NaAsTe2 (R-3m)
functional: optB88-vdW
remark: doubtful: it includes the strain energy of another functional's geometry
enthalpy of formation: -0.37 eV/atom

Ni2In3 (P-3m1)
functional: r2SCAN meta-GGA
enthalpy of formation: -0.22 eV/atom
experiment: formation enthalpy = -104 kJ/mol (at 298 K)

BaCuSn (P4/nmm)
functional: HSE06 hybrid DFT
enthalpy of formation: -0.43 eV/atom

ordered BaS0.25Se0.75 (Pmmm)
functional: DFT (PBEsol)
enthalpy of formation: -2.09 eV/atom

La3Ga2 (I4/mmm)
functional: MACE-MPA-0 (machine-learned potential)
remark: doubtful: it relaxed to a cell whose proportions differ from the given one's by over 8%
enthalpy of formation: -0.46 eV/atom

LaPd2Au (P4/mmm)
functional: r2SCAN meta-GGA
enthalpy of formation: -0.75 eV/atom

ZnP2 (Pna21)
functional: DFT-LDA
remark: doubtful: it includes the strain energy of another functional's geometry
enthalpy of formation: -0.24 eV/atom
experiment: ZnP2 (phase not stated): formation enthalpy = -101.7 kJ/mol (298 K)

MgY2Rh (P4/mmm)
functional: HSE06 hybrid DFT
enthalpy of formation: -0.57 eV/atom

Pb3SnO (Pm-3m)
functional: r2SCAN meta-GGA
enthalpy of formation: -0.31 eV/atom

Cs2PdTe2 (Immm)
functional: WC
enthalpy of formation: -0.83 eV/atom

MgY2Ag (Fm-3m)
functional: AM05
enthalpy of formation: -0.16 eV/atom

TiV5C3 (R3)
functional: r2SCAN+SOC
enthalpy of formation: -0.61 eV/atom

Zn3Ag (Cmmm)
functional: PET-OMat-S (machine-learned potential)
enthalpy of formation: -0.02 eV/atom
experiment: Zn3Ag (P63/mmc): formation enthalpy = -21.8 kJ/mol, or -0.0564 eV/atom (298 K)

Ba3SeO6 (R-3)
functional: rev-vdW-DF2
remark: doubtful: it includes the strain energy of another functional's geometry
enthalpy of formation: -2.26 eV/atom

H2AlBr5 (P1)
functional: PET-OMat-S+D3(BJ) (machine-learned potential)
enthalpy of formation: -0.90 eV/atom

HgIn2SeTe3 (P1)
functional: vdW-DF-cx
enthalpy of formation: -0.32 eV/atom

FeGa2O4 (P-3m1)
functional: HSE06 hybrid DFT
remark: doubtful: it includes the strain energy of another functional's geometry
enthalpy of formation: -1.75 eV/atom

AlGa2SbO7 (Cm)
functional: optB88-vdW
remark: doubtful: it includes the strain energy of another functional's geometry
enthalpy of formation: -1.97 eV/atom

Mg3GeO (Imma)
functional: DFT (PBEsol)
enthalpy of formation: -1.12 eV/atom

ordered In0.25Ga0.75P0.5Sb0.5 (Pm)
functional: r2SCAN+SOC
enthalpy of formation: -0.25 eV/atom

YNiAl5 (P4/mmm)
functional: vdW-DF-cx
remark: doubtful: it includes the strain energy of another functional's geometry
enthalpy of formation: -0.48 eV/atom

BaSrCa2Bi2O (I4mm)
functional: MACE-MPA-0 (machine-learned potential)
enthalpy of formation: -1.58 eV/atom

TiTaGaAl (Pmmm)
functional: r2SCAN meta-GGA
enthalpy of formation: -0.37 eV/atom

Cd2Hg5Te7 (R3m)
functional: DFT (PBEsol)
enthalpy of formation: -0.21 eV/atom

ordered AgZnInTe0.5Se2.5 (P1)
functional: r2SCAN+D4+SOC
remark: doubtful: it includes the strain energy of another functional's geometry
enthalpy of formation: -0.56 eV/atom

MoFeCoPb (F-43m)
functional: r2SCAN+rVV10
enthalpy of formation: 0.55 eV/atom

TiMoTe4 (P-6m2)
functional: rVV10
enthalpy of formation: -0.35 eV/atom

NiGeO3 (R-3)
functional: r2SCAN+rVV10
enthalpy of formation: -1.63 eV/atom

Sc2AsTe (R-3m)
functional: RPA@r2SCAN
enthalpy of formation: -1.43 eV/atom

Cs2Ag2HfSe2S2 (C2)
functional: rev-vdW-DF2
enthalpy of formation: -1.12 eV/atom

TlMgInI2Br4 (C2)
functional: HSE06 hybrid DFT
enthalpy of formation: -1.13 eV/atom

Cs2CaMnBr6 (P-3m1)
functional: r2SCAN meta-GGA
enthalpy of formation: -2.04 eV/atom